DFT results

When strontium nickel oxide (Sr3Ni2O5) in Immm (+1.2% biaxial strain in the (100) plane) is calculated with PET-OMat-S (machine-learned potential), the mean atomic volume is 14.5 Å³/atom. We ran DFT (LDA) on lithium iron nickel oxide (Li2FeNi3O8) in R-3m and found that its mean atomic volume is 8.8 Å³/atom. Experimentally, AlF3 (R-3c) has a volume of 10.92 Å³/atom (diffraction). We ran DFT-PBEsol on α-AlF3 in R-3c and found that its mean atomic volume is 11.0 Å³/atom. Experimentally, SrRuO3 (Pnma) has a volume of 12.08 Å³/atom (diffraction). When SrRuO3 in I4/mcm is calculated with MACE-MPA-0 (machine-learned potential), the mean atomic volume is 12.5 Å³/atom. We ran PBE+D3(BJ) on vanadium platinum sulfide (VPt3S8) in P2/m and found that its mean atomic volume is 17.4 Å³/atom. When tungsten zirconium sulfide (WZrS4) in P-3m1 is calculated with r²SCAN+D3(BJ), the mean atomic volume is 20.0 Å³/atom. In the lab, unstrained CaAl2Ge2 (P-3m1) shows a volume of 21.68 Å³/atom (293 K, diffraction). We ran DFT-PBE on calcium aluminum germanide (CaAl2Ge2) in P-3m1 (-0.8% uniaxial strain along [0001]) and found that its mean atomic volume is 21.8 Å³/atom. When tantalum niobium selenide (TaNb3Se8) in P3m1 is calculated with PBE+D3(BJ), the mean atomic volume is 20.7 Å³/atom. When cobalt gold nickel silicide (CoAuNi2Si4) in Pm is calculated with DFT-PBEsol, the mean atomic volume is 12.8 Å³/atom. When tungsten platinum sulfide (WPtS4) in P2/m is calculated with PBE+D3(BJ), the mean atomic volume is 18.3 Å³/atom. We ran PET-OMAD-S+D3(BJ) (machine-learned potential) on CuAu-I ordered InGaAs2 in P-4m2 and found that its mean atomic volume is 24.6 Å³/atom. When LaNiO3 (R-3c) at ambient pressure is measured, the volume is 11.25 Å³/atom (diffraction). When LaNiO3 in Pm-3m (at 3 GPa) is calculated with SevenNet-l3i5 (machine-learned potential), the mean atomic volume is 11.3 Å³/atom. We ran DFT-PBE on sodium strontium osmium sulfide (NaSr2OsS6) in Fm-3m (at 6 GPa) and found that its mean atomic volume is 21.3 Å³/atom. We ran DFT (LDA) on CuScI3Br in Cm and found that its mean atomic volume is 29.8 Å³/atom. We ran MACE-MPA-0 (machine-learned potential) on hafnium cobalt germanide (Hf4Co7Ge6) in Im-3m and found that its mean atomic volume is 14.2 Å³/atom. When AsGa2AlN4 in P-42m is calculated with DFT-PBEsol, the mean atomic volume is 12.1 Å³/atom.